First-principles data

HSEsol gives NiAs-type CrTe (P63/mmc) a largest single-site spin moment (m<sub>max</sub>) of 3.936 μB. In the lab, it shows an ordered moment of 2.45 μB (NiAs type, for Cr).

PBE+U gives Ba<sub>2</sub>SrCrO<sub>5</sub> (I4/mcm) a largest single-site spin moment (m<sub>max</sub>) of 1.940 μB.

DFT-LDA gives AlVO2Se2 (P-6m2) (at 4 GPa) a largest single-site spin moment (m<sub>max</sub>) of 0.332 μB.

DFT (r2SCAN) predicts that BaFe2HfO6 (R3) has a largest single-site spin moment (m<sub>max</sub>) of 3.941 μB.

RPBE gives Fe<sub>2</sub>IrPd (P4/mmm) (-0.8% isotropic strain within the (001) plane) a largest single-site spin moment (m<sub>max</sub>) of 2.836 μB.

DFT (PBE) predicts that V<sub>4</sub>Ni<sub>3</sub>P<sub>8</sub> (P-4m2) has a largest single-site spin moment (m<sub>max</sub>) of 0.000 μB.

DFT (r2SCAN) predicts that NaFeF<sub>3</sub> (Cmcm) has a largest single-site spin moment (m<sub>max</sub>) of 3.690 μB. As measured, NaFeF3 (Pnma) has an ordered moment of 4.25 μB (for Fe, at 2 K, by neutron diffraction, on a powder).

DFT (r2SCAN) predicts that O3-NaVS2 (R-3m) (remark: not the ground state) has a largest single-site spin moment (m<sub>max</sub>) of 1.854 μB.

DFT (PBE) gives TiRuO4 (Pmn21) a largest single-site spin moment (m<sub>max</sub>) of 0.131 μB.

DFT (r2SCAN) gives CsMnTlO<sub>3</sub> (Cmcm) a largest single-site spin moment (m<sub>max</sub>) of 2.710 μB.

DFT (PBEsol) gives Cs<sub>6</sub>NiCdO<sub>2</sub> (P-6m2) (-1% isotropic strain within the (10-10) plane) a largest single-site spin moment (m<sub>max</sub>) of 1.043 μB.

HSE03 predicts that SrCaRu<sub>2</sub>O<sub>6</sub> (P4/mmm) (at p = 12 GPa) (remark: doubtful) has a largest single-site spin moment (m<sub>max</sub>) of 1.082 μB.